Formula & Space group & System & Method & Cell volume per atom [Å³/atom] & measured \\
\hline
elpasolite K$_{2}$NaAlF$_{6}$ & - & +2% biaxial strain in the (111) plane & DFT-PBE & 14.6 & unstrained K2NaAlF6 (Fm-3m): volume 13.36 Å³/atom (diffraction) \\
Ti$_{3}$Co$_{3}$Ge$_{2}$Si & P$\bar{6}$ & +2.4% uniaxial strain along [1-100] & DFT-r2SCAN & 13.4 & - \\
ordered InP$_{0.6}$As$_{0.4}$ & R3m & - & DFT-PBE & 27.7 & - \\
GeSi4C5 & Cm & -1.5% uniaxial strain along [010] & GFN1-xTB (tight binding) & 11.4 & - \\